Computed values

- YRhBi2 (space group P4/nmm), (100) surface, 4.5 Å film: r2SCAN surface energy γ 0.54 J/m2
- CaRh2GaSi (space group I4mm), (100) surface, 4.1 Å film: PBEsol surface energy γ 1.72 J/m2
- gamma-Nb$_4$N$_3$ (space group #139), point defect Mg$_{Nb}$ (5-fold site), 25% Mg: LDA (VWN) electronic density of states near the Fermi level (within about 0.4 eV) 0.319 states/eV per atom
- Cu$_2$ZrSTe$_2$ (space group #12): MACE-MPA-0 (machine-learned potential) (remark: without LO-TO splitting) highest optical phonon frequency at Γ 253 cm^-1
- YCuP (space group #109), (110) surface plane, 4.1 Å film: r2SCAN calculated E$_g$ 0.00 eV
- BeNaAgSiSe$_4$ (space group #82): HSE06 formation energy per atom -0.71 eV per atom
- Rb$_6$HgS$_4$ (space group #186): r2SCAN a-axis lattice constant 10.39 Å, lattice parameter c 8.017 Å
- CrBO$_4$ (space group #82), point defect B$_{i}$ (q = 0), 30-atom cell: HSE06 (remark: doubtful) calculated maximum bandgap in the neighbourhood of the Fermi energy 1.320 eV
- ordered W$_{0.5}$Mo$_{0.5}$Se$_2$ (space group #160), point defect V$_{Mo}$ (q = 0), 24-atom cell: r2SCAN calculated maximum bandgap in the neighbourhood of the Fermi energy 0.470 eV, calculated energy of the lowest unoccupied state relative to the highest occupied state 0.000 eV [lab value: W0.5Mo0.5Se2 (monolayer, P63/mmc): optical gap = 1.57 eV (monolayer, 300 K, photoluminescence)]
- Fe$_8$Si (space group #139), (101) surface plane, 9.3 Å film: HISS (remark: doubtful: it includes the strain energy of another functional's geometry) surface energy γ -0.48 J/m2
- ordered Cd$_{0.375}$Zn$_{0.625}$Se$_{0.5}$Te$_{0.5}$ (space group #160), point defect S$_{Se}$ (site 4 of 4), 1 in 12: LDA (remark: doubtful: it includes the strain energy of another functional's geometry) substitutional energy -0.28 eV
- Mg$_3$Sc$_3$Pd$_2$Au (space group #189), (10$\bar{1}$0) surface plane, 6.2 Å film: HSE06 electronic density of states near the Fermi level (within about 0.2 eV) 0.676 states/eV per atom
- ordered Sn$_{0.75}$Ge$_{0.25}$Te (space group #38): mBEEF electronic density of states near the Fermi level (within about 0.4 eV) 0.260 states/eV per atom
- TaNiAl$_2$ (space group #123), (110) surface plane, 6.0 Å film: HSE03+SOC vacuum work function 4.52 eV
- SiGe (space group P-6m2), (0001) surface, 19.3 Å film, hydrogen-capped: HSE06@PBE conduction band minimum below the vacuum level 3.46 eV
- K2HgSiTe4 (space group I-42m), In substituting for Hg, 1 in 4: r2SCAN a-axis lattice constant 8.630 Å, lattice parameter c 7.236 Å, doped-site bond distance d$_{avg}$, averaged over the 4 nearest neighbours 2.888 Å, relative change in mean atomic volume -0.191 %
- ordered PtS$_{0.25}$Se$_{0.75}$Te (space group #6), point defect V$_{Se}$ (q = 0) (site 2 of 3), 24-atom cell: vdW-DF electronic density of states near the Fermi level (within about 0.4 eV) 0.372 states/eV per atom
- Zr$_3$Ru$_4$Ga (space group #166), point defect Ru$_{Zr}$ (q = 0) (8-fold site), 32-atom cell, from the pure elements: HSE06 (remark: doubtful: it includes the strain energy of another functional's geometry) formation energy E$_f$ 3.80 eV
- CaPtGe (space group #189), (10$\bar{1}$0) surface plane, 12.1 Å film: r2SCAN surface energy γ 1.03 J/m2
- ordered Hf$_{0.25}$Ti$_{0.75}$O$_2$ (space group #71), point defect F$_{O}$ (site 2 of 3), 1 in 32: HSE06 calculated maximum bandgap in the neighbourhood of the Fermi energy 2.513 eV, calculated energy of the lowest unoccupied state relative to the highest occupied state 1.081 eV, total magnetization of the cell 1 μ_B, maximum atom-resolved spin moment 0.364 μ_B
- Ta$_5$Mo$_4$Co (space group #123), (110) surface plane, 6.8 Å film: r2SCAN surface energy γ 2.80 J/m2
- InMnF3 (space group Ama2), (010) surface, 13.5 Å film: PET-OMat-S (machine-learned potential) (remark: not the ground state) surface energy γ 0.11 J/m2
- alpha-MoB$_2$ (space group #191), point defect N$_{B}$, 2.78% N: LDA electronic density of states near the Fermi level (within about 0.4 eV) 0.417 states/eV per atom
- Rh$_5$Sn (space group #65), (010) surface plane, 11.6 Å film: r2SCAN electronic density of states near the Fermi level (within about 0.2 eV) 1.231 states/eV per atom